Simulation summary

We ran DFT (PBEsol) on KAl2TaO6 (space group #148) and found that its formation energy is -2.69 eV/atom.

We ran HSE06+D3 on C5H7Cl2N5 (space group #62) and found that its volume is 10.8 Å³/atom. In the lab, C5H7Cl2N5 (Pnma) shows a volume of 10.73 Å³/atom (150 K, diffraction).

We ran hybrid DFT (HSE06) on Mg2Cd3SeTe4 (space group #107) and found that its calculated band gap is 0.00 eV.

When RuBi4Br2 (space group I4/m) (+2% biaxial strain in the (110) plane) is calculated with vdW-DF-cx (remark: doubtful: the cells may differ in a second way, such as a distortion that only some of them made, so their differences needn't come from the stated change), the hole mass (harmonic mean over directions) is 2.995 m_e.

When Co2Pt2Cu3 (space group #12) ((001) plane strained biaxially by +1.5%) is calculated with DFT (r2SCAN), the density of states within about 0.2 eV of the Fermi level is 0.630 states/eV per atom, the spin polarisation near the Fermi level is -50.82 % and the largest spin moment on one atom is 2.003 μB.

When ZnCoSe2 (space group #115) is calculated with DFT (LDA), the magnetic moment is 0.00 μB/atom.

When Ta3NbW2C3 (space group #156) (ordered P3m1 structure with 0% unlike-atom pairs) is calculated with hybrid DFT (HSE06), the density of states within about 0.4 eV of the Fermi level is 0.285 states/eV per atom.

When Sn4SSe3 (space group Cmmm) is calculated with DFT (r2SCAN), the density is 5.817 g/cm³, the mean distance to the nearest neighbour is 2.962 Å, the lattice constant a is 8.437 Å, the lattice constant b is 11.93 Å, the lattice constant c is 4.220 Å and the mean distance from the Sn site to its 6 nearest neighbours is 2.983 Å.

When ZrNbSnS6 (space group #156) is calculated with r2SCAN+rVV10, the density of states within about 0.2 eV of the Fermi level is 0.288 states/eV per atom.

When Cu3FePdNi3 (space group #99) is calculated with SevenNet-l3i5 (machine-learned potential), the formation energy is 0.00 eV/atom.

When W2Ru5Ni (space group Amm2) (+1% biaxial strain in the (001) plane) is calculated with DFT (r2SCAN), the density of states within about 0.2 eV of the Fermi level is 0.654 states/eV per atom, the energy relative to the unstrained cell is 5.056 meV/atom and the mean in-plane stress, positive in tension is 5.830 GPa.

We ran DFT (PBEsol) on CrFe5Al2 (space group #139) and found that its magnetic moment is 0.51 μB/atom.

We ran PET-OMat-S (machine-learned potential) on In4BAs3Sb2 (space group #160) (+1.5% equibiaxial strain in (11-20), other strain components zero) and found that its energy relative to the unstrained cell is 4.718 meV/atom and its mean in-plane stress, positive in tension is 1.699 GPa.

When Sn5S2SeTe2 (space group #166) (P = 2 GPa) is calculated with TM, the volume is 26.1 Å³/atom.

We ran DFT (LDA) on LaScAl2O6 (space group P4/mmm) (+2.25% shear strain between [100] and [001]) and found that its electron effective mass is 0.64 m_e.

When YbIn (space group Pm-3m) is calculated with MS0 (remark: doubtful), the density of states within about 0.2 eV of the Fermi level is 0.418 states/eV per atom.

When In4AlP4Sb (space group Imm2) is calculated with SevenNet-l3i5 (machine-learned potential), the shear modulus (Hill average) is 29.48 GPa, the Young's modulus (Hill average) is 75.81 GPa, the Poisson's ratio (Hill average) is 0.286, the Vickers hardness (empirical estimate) is 4.451 GPa, the longitudinal speed of sound in a polycrystal is 4.676 km/s and the transverse speed of sound in a polycrystal is 2.560 km/s.

We ran DD-RSH-CAM on CdZnTe2 (space group Aem2) and found that its calculated band gap is 1.88 eV.

When Sr5B3O9F (space group #8) is calculated with DFT (r2SCAN), the electron effective mass is 0.53 m_e.

When A15 Nb3Si (space group #223) ((111) plane strained biaxially by -2.4%) is calculated with DFT (r2SCAN), the density of states within about 0.2 eV of the Fermi level is 1.148 states/eV per atom, the energy relative to the unstrained cell is 18.50 meV/atom and the mean in-plane stress, positive in tension is -7.824 GPa.

We ran rSCAN on PdAsSe (space group P213) (remark: doubtful: it includes the strain energy of another functional's geometry) and found that its formation energy is -0.38 eV/atom.

When Lu2Cu2SrPbTe6 (space group #38) is calculated with hybrid DFT (HSE06), the volume is 28.9 Å³/atom.

When Sn4Ge4SeSTe6 (space group #6) is calculated with DFT (PBEsol) (remark: doubtful: the gap is so narrow that the bands may be inverted), the electron effective mass is 0.14 m_e.

When L21 Co2FeIn is calculated with hybrid DFT (HSE06), the volume is 14.3 Å³/atom. In experiments on it, the volume is 11.67 Å³/atom (diffraction).